We ran HSE06@PBE on a two-dimensional (2D) nanosheet of Bi2GeTe4 (ε_yy = +1.6%, other strain components zero, y in-plane and ⊥ shortest lattice vector) and found that its EA is 4.2 eV.

We ran GGA-PBEsol on Heusler Co2MnSb (remark: doubtful) and found that its average DOS within approximately ±0.2 eV of the Fermi level is 0.527 states/eV per atom and its spin polarisation of the electronic states near the Fermi level is -15.09 %.

When cesium hafnium chloride in Fm-3m, #225 is calculated with r²SCAN, the theoretical direct gap E_g,dir is 4.708 eV. Experiment gives Cs2HfCl6 (Fm-3m) an optical gap of 5.6 eV (powder, photoluminescence excitation maximum of the intrinsic 375 nm emission).

We ran GGA-PBE on tin in R-3, #148 and found that its V/N is 32 Å³/atom. In the lab, Sn (I41/amd) shows a volume of 27.05 Å³/atom (diffraction).

When vacancy-ordered double perovskite cesium tellurium chloride (uniaxial strain ∥ [110]: -1.5%) is calculated with DFT-LDA, the V/N is 28 Å³/atom. Experimentally, unstrained Cs2TeCl6 (Fm-3m) has a volume of 31.65 Å³/atom (diffraction).

We ran HSE06@PBE on H7Na5O18Se4 in P-1, #2 (biaxially strained by +1.2% in the (010) plane) and found that its theoretical energy band gap is 5.6 eV.

We ran revPBE on cubic O3PbV in Pm-3m, #221 (spin-unpolarized) and found that its average DOS within approximately ±0.4 eV of the Fermi level is 0.389 states/eV per atom.

When delta-molybdenum mononitride in P6_3mc, #186 is calculated with revPBE, the theoretical energy band gap is 0.0 eV. When it is measured, the band gap is 0 eV (a metal, no gap).